W2Rh9Zn (P4/mmm), Co substituting for Rh (site 4 of 4), 5.56% Co by r²SCAN+SOC -> average DOS within approximately ±0.4 eV of the Fermi level 0.753 states/eV per atom
monoclinic In2Sn3S7 (P2_1/m), neutral V_Sn (site 2 of 3), 48-atom cell, μ_i = μ_i(pure element) by GGA-PBEsol -> defect formation energy 1.65 eV
monoclinic Mn2Cl2BrI (Cm), neutral V_Cl (site 1 of 2), simulation box of 24 atoms by HSE (remark: doubtful: the cell, or its vacuum, may be too small for this result) -> calculated largest energy gap near the Fermi level 1.769 eV, calculated HOMO-LUMO energy gap ΔE_HL 1.390 eV
Sc2InGaN4 (R3m), neutral Ga vacancy, 32-atom cell by r²SCAN (remark: doubtful: the moment doesn't fit the electron count, so bands are partly filled on this k-mesh) -> net spin magnetic moment per cell 2.392 Bohr magnetons, maximum site-projected spin moment 0.531 Bohr magnetons
Cd6TeS4Se (Cm) by PET-OMat-S (machine-learned potential) -> shear sound speed (polycrystalline) 1.806 km s⁻¹, θ_D from elastic constants 198.3 K
ZrTi4Co (P4/mmm), (110) surface, 6.3 Å film by HSE (remark: doubtful) -> electron work function 3.79 eV
TlCl (Fm-3m), (001) surface, 19.0 Å film by LAK (remark: doubtful: it includes the strain energy of another functional's geometry) -> surface formation energy 0.12 J/m2
tetragonal Sr2Zn4GeSi3 (P-4m2), Al_Si (4-fold site), 1-in-12 replacement by GGA-PBEsol -> energy of substitution -0.06 eV
Ba2LuSbO6 (Fm-3m), neutral He interstitial, 40-atom cell, from the pure elements by LAK (remark: doubtful: it includes the strain energy of another functional's geometry) -> defect formation energy 1.68 eV
tetragonal IrPt4Pd3 (I4/mmm), (100) facet, 3.9 Å thick layer by r²SCAN (remark: doubtful: the cells may differ in a second way, such as a distortion that only some of them made, so their differences needn't come from the stated change) -> surface formation energy 2.04 J/m2
TiCoPtAl (R3m), neutral Pt-on-Co antisite, 32-atom cell by r²SCAN+rVV10 (remark: doubtful: the moment doesn't fit the electron count, so bands are partly filled on this k-mesh) -> calculated HOMO-LUMO energy gap ΔE_HL 0.000 eV
trigonal BaInTeO6 (P312), neutral In_i, 27-atom cell, μ_i = μ_i(pure element) by GGA-PBEsol -> defect formation energy -6.13 eV
rhombohedral Cs3K2NaP3H3 (R3) by HSE -> calculated band gap 1.72 eV
tetragonal Tl2HgSiSe4 (I-42m) by r²SCAN -> formation enthalpy -0.48 eV atom⁻¹
chalcopyrite AgAlTe2, vanadium substitutional on aluminum, 1-in-8 replacement by HSE -> calculated largest energy gap near the Fermi level 1.648 eV, calculated HOMO-LUMO energy gap ΔE_HL 1.648 eV, net spin magnetic moment per cell 2 Bohr magnetons, maximum site-projected spin moment 2.123 Bohr magnetons [experiment: undoped AgAlTe2 (chalcopyrite, I-42d): band gap 2.27 eV (direct)]
tetragonal HfMn4P2 (P4_2/mnm) by HSE -> average DOS within approximately ±0.4 eV of the Fermi level 0.430 states/eV per atom
2H-WS2 (P63/mmc), sheet, 1 layer by r²SCAN+rVV10 -> electron affinity χ 3.95 eV [experiment: WS2 (R3m): electron affinity 3.62 eV (film, 1 layer, inverse photoemission with UPS)]
cubic VAl12 (Im-3), Hg_Al, 1-in-24 replacement by AM05 (remark: doubtful: it includes the strain energy of another functional's geometry) -> energy of substitution 0.54 eV
hexagonal HfPtAl (P-62m) by MS2 -> atomic volume 17.1 Å³/atom
triclinic La3Au8Al3 (P-1), neutral V_Au (site 3 of 4), simulation box of 28 atoms by r²SCAN -> displacement d_max of the most displaced host atom 0.109 angstrom
monoclinic Al4PAsSb2 (Cm), (010) facet, 4.1 Å thick layer by GGA-PBEsol -> ionization potential 5.43 eV
hexagonal Ni6In2SnSb (P-6m2), (11-20) facet, 8.3 Å thick layer by r²SCAN -> mean nearest-neighbour distance 2.477 angstrom, extent of the slab's atomic coordinates along the surface normal 6.729 angstrom, min. internuclear distance 2.389 angstrom
orthorhombic Ca2CdSb2 (Cmc2_1) by HSE -> calculated band gap 0.92 eV
trigonal Ba3Ga3Si2NbO14 (P321), H_O (site 1 of 3), 7.14% H doping by HSE (remark: doubtful: the cells may be in different spin or electronic states, so their differences needn't come from the stated change) -> calculated largest energy gap near the Fermi level 4.750 eV
Mn2AlO6, (10-10) slab, thickness: approx. 8 Å, indexing: ordered cell, substitution: Cr for outermost Mn by HSE (remark: doubtful) -> maximum site-projected spin moment 2.688 Bohr magnetons
hexagonal HfZr2 (P6/mmm), neutral V_Zr, 36-atom supercell, Zr-rich conditions by N12 (remark: doubtful: it includes the strain energy of another functional's geometry) -> defect formation energy 2.80 eV
hexagonal ZrNb3N4 (P-6m2), neutral Zr_Nb (site 1 of 2), simulation box of 32 atoms by r²SCAN -> average nearest-neighbor outward relaxation at the defect site 0.038 angstrom, displacement d_max of the most displaced host atom 0.043 angstrom
Al4PAs3 (P3m1), (11-20) surface, 9.9 Å film by r²SCAN+rVV10 -> ionization potential 5.79 eV
In5Al2NP6 (P1), C substituting for P (site 3 of 6), 1 in 12 by BEEF-vdW (remark: doubtful: it includes the strain energy of another functional's geometry) -> energy of substitution 2.77 eV
monoclinic BaPbHfZrO6 (Cm) by HSE -> formation enthalpy -3.07 eV atom⁻¹
CuPt-ordered Ga2PAs, (11-20) facet, 5.9 Å thick layer by HSEsol -> calculated minimum direct band gap 1.160 eV [experiment: GaP0.5As0.5 (alloy, F-43m): smallest direct gap 2.04 eV (polycrystal, 1e+17 carriers per cm³, 300 K, electroreflectance)]
tetragonal Mg3AgCu2 (P4/mmm) by TASK -> average DOS within approximately ±0.2 eV of the Fermi level 0.286 states/eV per atom